C2H3ClOS (Pnma): theory against experiment

Volume
- calculated, r2SCAN+rVV10: 13.46 Å³/atom
- measured: 14.42 Å³/atom (150 K, diffraction)